In the lab, PtSb (P63/mmc) shows a formation enthalpy of -105 kJ/mol (298.15 K, direct synthesis calorimetry). r²SCAN gives NiAs-type PtSb a formation energy of -0.4 eV/atom.

r2SCAN+rVV10 with HSE06 band edges gives S on the Se site in Zr2SeS3 in C2/m (in the growth regime where the defect forms most readily) a formation energy with Fermi level at valence band top (charge +2) of 0.80 eV and a formation energy with Fermi level at valence band top (charge 0) of -0.01 eV.

r²SCAN gives a dilute Zr solute in La4Rh3 in I-43d (remark: it replaces La) a heat of solution at saturation of 0.46 eV and a change of volume of -5.5 Å³ per solute atom.

r²SCAN predicts that a (101) slab of Ni2O(PO4) in I41/amd (O termination above 3 O) has a work function of 8.6 eV.

r²SCAN gives a dilute In solute in C49 hafnium digermanide (remark: it replaces Ge; with a chemical potential of -0.06 eV for the replaced atom) a heat of solution from its element of 0.33 eV.

r2SCAN+rVV10 gives a (10-1) slab of InPSe2S2 in C2 (half a layer of Se termination above S) a tensile surface stress averaged over directions of 0.2 N/m.

r2SCAN with HSE06 band edges gives a Be-on-B substitution in sodium metathioborate in R-3c a unpaired electrons (charge +1) of 0.00, a unpaired electrons (charge 0) of 1 and a unpaired electrons (charge -1) of 0.00.

r2SCAN with HSE06 band edges gives a F vacancy in Na2UF8 in I4/mmm an emission width at 300 K (hole capture at charge 0) of 0.68 eV.

r²SCAN gives the (110) surface of CdSiP2 in I-42d (ending in P over CdSi, from the bulk band edges) an electron affinity of 4.0 eV.

r2SCAN with HSE06 band edges predicts that a N-on-Se substitution in yttrium fluoroselenide in P21/m (site multiplicity 2, Wyckoff letter e, coordinates 0.59 0.25 0.77) has an emission width at 300 K (electron capture at charge 0) of 0.46 eV.

r2SCAN with HSE06 band edges predicts that Li vacancy in Cs3LiTi7O16 in P1 (remark: further charges may be stable) has a zero phonon line (electron capture at charge 0) of 3.55 eV, a relaxation energy (electron capture at charge 0) of 1.29 eV, a mean phonon energy (electron capture at charge 0) of 67 meV, a lower bound on the Huang Rhys factor (electron capture at charge 0) of 19.1, a classical barrier to nonradiative capture (electron capture at charge 0) of 0.99 eV and an emission peak if radiative (electron capture at charge 0) of 2.26 eV.

r²SCAN gives a (001) slab of CuAuAl4 in P4/mmm (half a layer of Au termination above 2 Al) a work function of 4.3 eV.

r2SCAN+rVV10 with HSE06 band edges gives interstitial Li in SI2O6 in C2/c (remark: further charges may be stable) a transition level above valence band (+1/0) of 2.08 eV and a transition level below conduction band (+1/0) of 1.00 eV.

r2SCAN with HSE06 band edges gives Mg on La's site in rhombohedral LaOF in R-3m (remark: further charges may be stable) a transition level above valence band (0/-1) of 1.25 eV and a transition level below conduction band (0/-1) of 4.60 eV.

r2SCAN with HSE06 band edges predicts that F vacancy in CaIn2F8 in C2/m (site 4i at 0.19 0 0.81) has a unpaired electrons (charge +1) of 0.00, a unpaired electrons (charge 0) of 1 and a unpaired electrons (charge -1) of 0.00.

DD-RSH-CAM gives Ge on B's site in CaGe(BO3)2 in R-3 a transition level above valence band (+1/-1) of 6.43 eV and a transition level below conduction band (+1/-1) of 2.54 eV.

HSE predicts that a C-on-Al substitution neighboring a Ca-on-Al substitution in alpha-alumina in R-3c (remark: C_Al–Ca_Al(-6) can rearrange into a lower defect; C_Al–Ca_Al(-6) has rearranged away from the named sites; the host may rearrange around C_Al–Ca_Al(-6); C_Al–Ca_Al(-6) may not be converged) has a metastable transition level above valence band (-5/-6) of 7.08 eV and a metastable transition level below conduction band (-5/-6) of 1.03 eV.

r2SCAN with HSE06 band edges predicts that a S vacancy in Cu3NbSe2S2 in Cmm2 (in the growth regime where the defect forms most readily) has a formation energy with Fermi level at valence band top (charge +2) of 2.54 eV, a formation energy with Fermi level at valence band top (charge +1) of 2.26 eV, a formation energy with Fermi level at valence band top (charge 0) of 3.26 eV, a formation energy with Fermi level at valence band top (charge -1) of 5.29 eV and a formation energy with Fermi level at valence band top (charge -2) of 7.97 eV.

r2SCAN+rVV10 gives a (001) slab of Ba8AgN2 in C2/m (Ag termination above 3 Ba and, on the other side, 3 Ba termination above Ba) a mean surface energy of 0.33 J/m² and a mean tensile surface stress averaged over directions of 0.0 N/m.

r2SCAN with HSE06 band edges predicts that In on Ga's site in zinc-blende GaAs in F-43m (in the growth that favours it most) has a formation energy with Fermi level at valence band top (charge 0) of 0.19 eV.

r2SCAN with HSE06 band edges gives a F-on-O substitution in AgIr(SO4)2 in C2/m (Wyckoff 4i, x = 0.29, y = 0, z = 0.89, growth conditions giving the defect its lowest formation energy) a formation energy with Fermi level at valence band top (charge +1) of 0.34 eV and a formation energy with Fermi level at valence band top (charge -1) of 3.24 eV.

HSE gives the (10-10) surface of La6FeGe2S14 in P3 (ending in half a plane of Fe over S, from the bulk band edges) an ionization potential of 5.4 eV.

r²SCAN predicts that the (001) surface of ErPdSn in Pnma (ending in Er over PdSn) has a work function of 3.3 eV.

RPA+ on r2SCAN's orbitals gives Ru migration by the interstitial mechanism in In2O3 (bixbyite, charge +2) (remark: At the highest saddle the closed shell isn't the lowest electronic state; If the spin changes on the way, to 2 unpaired electrons, the barrier in r2SCAN could be as low as 2.16 eV; r2SCAN's gap at that k-point is only 0.24 eV in one structure, and the RPA is unsure at small gaps; this method missed its lab check) a migration barrier (in all three dimensions) of 2.88 eV.

r2SCAN+rVV10 with HSE06 band edges predicts that interstitial H in CdZn3Se4 in P-4m2 has a zero phonon line (electron capture at charge 0) of 1.07 eV, a relaxation energy (electron capture at charge 0) of 0.80 eV, a mean phonon energy (electron capture at charge 0) of 37 meV, a lower bound on the Huang Rhys factor (electron capture at charge 0) of 21.8 and a classical barrier to nonradiative capture (electron capture at charge 0) of 0.02 eV.

r²SCAN gives a self-trapped hole in aluminum selenide in Cc a trapping energy of 0.08 eV, a level above valence band of 0.50 eV and a distortion energy of 0.42 eV.

r²SCAN gives Fe and Ti on each other's sites in FeTi4S8 in C2/m (charge: 0) an energy to exchange two nearby atoms of 0.69 eV.

r²SCAN gives a (111) slab of half-Heusler MgNiBi (Bi termination above Ni) a work function of 4.5 eV.

r2SCAN+rVV10 with HSE06 band edges gives a F-on-O substitution in K5AgO2S in P4/mmm a transition level above valence band (+1/0) of 2.06 eV, a transition level below conduction band (+1/0) of 0.88 eV, a transition level above valence band (0/-1) of 2.55 eV and a transition level below conduction band (0/-1) of 0.38 eV.

r²SCAN gives diffusion of the B_Si-V_Si complex in diamond-cubic silicon (q = -1, unpaired electrons: 2) (remark: this method missed its lab check) a migration barrier (in all three dimensions) of 2.23 eV.

r²SCAN gives a (011) slab of paraelectric tin thiohypodiphosphate (SnS termination above 2 S) a surface energy of 0.1 J/m2.

r²SCAN gives a (11-1) slab of Ag4P2S7 in C2/c (Ag termination above S, from the bulk band edges) an electron affinity of 3.4 eV.